Computed values

DD-r2SCANH with spin-orbit coupling predicts that cubic SrF2 (Fm-3m) (on the r2SCAN structure) has a calculated VBM–CBM gap of 12.37 eV.

Measurements on LaRh2 (Fd-3m) find a volume of 18.63 Å³/atom (diffraction). DFT (LDA) gives C15 LaRh2 (Fd-3m) a mean atomic volume of 17.7 A^3/atom.

r2SCAN0 predicts that L12 LiAl₃ has a compression modulus of 72 GPa.

Experimentally, Ca3Fe2Si3O12 (Ia-3d) has a volume of 10.96 Å³/atom (diffraction). optB88-vdW predicts that andradite garnet Ca₃Fe₂Si₃O₁₂ has a mean atomic volume of 11.1 A^3/atom.

HSEsol gives MAX-phase chromium aluminium carbide a Cr spin moment of 1.81 μ_B and a C spin moment of 0.18 μ_B.

Experimentally, KLuW2O8 (C2/c) has a volume of 12.78 Å³/atom (293 K, diffraction). PBE+U predicts that α-potassium lutetium double tungstate has a mean atomic volume of 13.4 A^3/atom.

Experiment gives CaCO3 (R-3c) an electronic permittivity of 2.683 (calcite, in the basal plane, extrapolated from visible refractive index, refractive index dispersion). DFT-PBE gives calcite (calcium carbonate) an optical dielectric constant of 2.72.

vdW-DF2 gives Rh1 Sn2 (I4/mcm) an enthalpy of formation of -0.15 eV atom⁻¹.

Experimentally, Cs1 Te3 Tm1 Zn1 (Cmcm) has a volume of 34.86 Å³/atom (153 K, diffraction). vdW-DF3-opt2 predicts that Cs1 Te3 Tm1 Zn1 (Cmcm) has a mean atomic volume of 34.6 A^3/atom.

RPBE gives zincochromite (zinc chromite) a calculated Eg^dir of 1.67 eV.

In experiments on P2 S6 Sn1 (R3), a = 5.999, c = 19.424 Å (layered rhombohedral R3, hexagonal setting). AM05 gives P2 S6 Sn1 (R3) (remark: it relaxed far from the starting structure) a unit-cell parameter a of 6.072 Å and a length of lattice vector c of 32.158 Å.

r2SCAN+D4 gives Mg3 N4 Si1 Sr1 (I4₁/a) an enthalpy of formation of -1.23 eV atom⁻¹.

r2SCAN0 predicts that FePS3 (C2/m) has a magnetization M of 0.80 μB per atom.

When Fe2 Mo3 O8 (P63mc) is measured, the ordered moment is 4.6 μB (for Fe, 4.2 K, neutron powder diffraction). RPBE gives Fe2 Mo3 O8 (P6₃mc) a Fe spin moment of 3.36 μ_B and a Mo spin moment of 0.09 μ_B.

As measured, CuGaTe2 (I-42d) has a Young's modulus of 60.4 GPa (chalcopyrite, ultrasound). revPBE+D3 gives chalcopyrite CuGaTe2 (I-42d) a shear modulus of a randomly oriented polycrystal of 25.2 GPa, a Young's modulus (isotropic average) of 66.0 GPa, a ν (polycrystalline) of 0.307, an elastic tensor component C11 of 78.1 GPa, an elastic tensor component C12 of 47.0 GPa and an elastic tensor component C13 of 46.6 GPa.

HSEsol predicts that K2NiF4-type SRO214 has a calculated VBM–CBM gap of 1.40 eV.

PBE+D3 gives CdSb (cadmium monoantimonide) (Pbca) a shear modulus of a randomly oriented polycrystal of 18.3 GPa, a Young's modulus (isotropic average) of 48.5 GPa, a ν (polycrystalline) of 0.326, an elastic tensor component C11 of 67.0 GPa, an elastic tensor component C12 of 36.3 GPa and an elastic tensor component C13 of 30.2 GPa.

When GaTe (C2/m) is measured, a = 17.404, b = 4.077, c = 10.456 Å (on the paper's own axes). r2SCAN+rVV10 gives α-gallium monotelluride a unit-cell parameter a of 17.595 Å, a cell length b of 4.084 Å, a length of lattice vector c of 10.542 Å and a lattice angle β of 105.27 deg.

Measurements on SrCl2 (Fm-3m) find a shear modulus of 16.1 GPa (fluorite), a Poisson's ratio of 0.327 (fluorite, single crystal, 298 K, isotropic Hill average from single-crystal elastic constants, Brillouin scattering), a C11 of 70.2 GPa and a C12 of 16.4 GPa (195 K, ultrasonic pulse echo). DFT-PBEsol gives fluorite-type strontium dichloride a shear modulus of a randomly oriented polycrystal of 15.1 GPa, a Young's modulus (isotropic average) of 40.1 GPa, a ν (polycrystalline) of 0.325, an elastic tensor component C11 of 73.3 GPa, an elastic tensor component C12 of 20.6 GPa and an elastic tensor component C13 of 20.6 GPa.

In the lab, YCu (Pm-3m) shows a formation enthalpy of -39 kJ/mol. DFT-HSE06 predicts that CsCl-type YCu has an enthalpy of formation of -0.22 eV atom⁻¹.

HSE06+D3 gives Eu3In2P4 (Pnnm) a magnetization M of 2.33 μB per atom.

r2SCAN+D3 predicts that Bi2Mo2O9 (P21/c) (remark: D3 may have made this false; of the electrons alone, at long wavelengths) has a refractive index of 2.25 and a refractive index anisotropy (Δn) of 0.0517.

PBE0 predicts that Eu₂O₂(SO₄) (europium oxysulfate) (C2/c) has a calculated VBM–CBM gap of 3.81 eV.

In experiments on Ba2 In1 Te5 Y1 (Cmc21), a = 4.514, b = 20.087, c = 14.093 Å (153 K, diffraction, on the paper's own axes). vdW-DF2 gives Ba2 In1 Te5 Y1 (Cmc2₁) a unit-cell parameter a of 4.688 Å, a cell length b of 21.031 Å and a length of lattice vector c of 14.749 Å.